Cs2LiAlCl6 (cesium lithium aluminum chloride) (Fm-3m), +0.75% (111) biaxial strain by HSE -> calculated band-gap energy 5.31 eV
Ba3PtO4 (barium platinum oxide) (I4/mmm), -1% (001) biaxial strain by r²SCAN -> average volume per atom 17.9 Å³ per atom
K2HfF4Cl2 (C2/m) by r²SCAN -> calculated band-gap energy 6.29 eV
MgYLa2O (magnesium yttrium lanthanum oxide) (P4/mmm) by r²SCAN -> resistivity ρ at 300 K 49.5 micro-ohm cm
ordered CdSe0.2Te0.8 (Imm2) by GGA-PBEsol -> formation energy from the elements -0.41 eV/atom
Rh-Ni-Cu-In compound RhNiCuIn (F-43m) by HSE -> calculated band-gap energy 0.00 eV
Ca4TeSI2 (P2/m) by GGA-PBEsol -> density of states within about 0.4 eV of the Fermi energy 0.461 states/eV per atom
HfZr2TiO8 (P-42m), +1% biaxial strain in the (100) plane, other dimensions held by r²SCAN -> ε(0) 30.7
MoZr2TiN4 (molybdenum zirconium titanium nitride) (Pmm2) by PET-OMat-S (machine-learned potential) -> formation energy from the elements -1.38 eV/atom
Cd5ZnSeS3Te2 (Cm), -1% biaxial strain in the (010) plane by HSE -> distance from Cd to its farthest first-shell neighbor 2.825 Å, strain perpendicular to the (010) plane 1.003 %
Sc2SnSeS3 (Cm) by r2SCAN+SOC -> harmonic mean of the directional hole effective masses 0.577 m_e, formation energy referenced to the C2/m phases of Sc2SnSe4 and Sc2SnS4 -3.775 meV/atom
Zr-Pt-Zn compound ZrPtZn (P-62m), keeping the ZrPtAl lattice by SevenNet-0 (machine-learned potential) (remark: without LO-TO splitting) -> highest phonon wavenumber at q = 0 (without LO–TO splitting) 164 cm^-1
ordered Hf0.5Zr1.5Pd (P4mm) by SevenNet-0 (machine-learned potential) (remark: without LO-TO splitting) -> highest phonon wavenumber at q = 0 (without LO–TO splitting) 203 cm^-1
CaHfIrAl (F-43m) by GGA-PBEsol -> average electron effective mass 0.85 m_e
ordered Hg0.5Cd0.5S0.5Te0.5 (R3m) by mTASK (remark: doubtful: the gap is so narrow that the bands may be crossed or inverted) -> calculated band-gap energy 0.11 eV
BaPb2SnTe4 (P2/m) by SevenNet-l3i5 (machine-learned potential) -> lowest q = 0 optical phonon frequency ν_opt (minus sign if imaginary) -42.96 cm^-1
MoSi2-type AlAu2 by GGA-PBEsol -> average volume per atom 16.1 Å³ per atom
CsNaLi2Te2 (P4mm) by GGA-PBEsol -> direction-averaged n(0) 2.170
Cu2SbPS8 (C2) by r2SCAN+D3(BJ) -> density 3.019 g/cm^3, nearest-neighbor distance averaged over all atoms 2.154 Å, a 12.32 Å, cell parameter along the b axis 8.732 Å, c 5.644 Å, β angle of the conventional unit cell 103.6 deg
TlNaCu2Se2 (thallium sodium copper selenide) (P-3m1) by GGA-PBEsol -> average volume per atom 21.3 Å³ per atom
AgIn4AlSe8 (silver indium aluminum selenide) (P-42m) by optB88-vdW (remark: without LO-TO splitting) -> highest phonon wavenumber at q = 0 (without LO–TO splitting) 343 cm^-1
Ca-Y-Pt compound CaYPt2 (C2) by DFT-LDA -> density of states within about 0.4 eV of the Fermi energy 0.454 states/eV per atom
CdBe7S5Se3 (P3m1), +0.5% (0001) biaxial strain by GGA-PBEsol -> total energy per atom referenced to zero strain 0.458 meV/atom, direction-averaged in-plane stress σ_ip (positive for tension) 0.893 GPa
ordered Zr0.5Ti0.5N (P-6) by SCAN+rVV10 -> calculated band-gap energy 0.00 eV
TaRu2Ti (Fm-3m) by BEEF-vdW -> density of states within about 0.2 eV of the Fermi energy 1.006 states/eV per atom, average v_F 3.132 10⁵ m/s
K5AgO2S (P4/mmm), on the lattice of K5AuO2S by SevenNet-l3i5 (machine-learned potential) -> lowest q = 0 optical phonon frequency ν_opt (minus sign if imaginary) 27.91 cm^-1
BaSi6N8O (Imm2), -3.6% (001) biaxial strain by B3LYP -> calculated band-gap energy 6.11 eV
indium nitride (P-6m2) by r2SCAN+rVV10 -> average volume per atom 12.9 Å³ per atom [observed: InN (P63mc): volume 15.39 Å³/atom (diffraction)]
BaIrF6 (R-3m) by optPBE-vdW -> average volume per atom 15.2 Å³ per atom [observed: BaIrF6 (R-3): volume 14.38 Å³/atom (293 K, diffraction)]
TiAl3-type Pd3In (I4/mmm), -1% biaxial strain in the (110) plane by PET-OMAD-S (machine-learned potential) -> total energy per atom referenced to zero strain 2.012 meV/atom, direction-averaged in-plane stress σ_ip (positive for tension) -2.012 GPa
β-MoGe2 (I4/mmm), +3% shear strain between [001] and [100] by rVV10 -> density of states within about 0.2 eV of the Fermi energy 0.306 states/eV per atom, average v_F 3.758 10⁵ m/s, total energy per atom referenced to zero strain 5.545 meV/atom, shearing stress (τ) 3.756 GPa
MgPbC4N4S4 (I-4) by r2SCAN+rVV10+SOC -> average volume per atom 18.9 Å³ per atom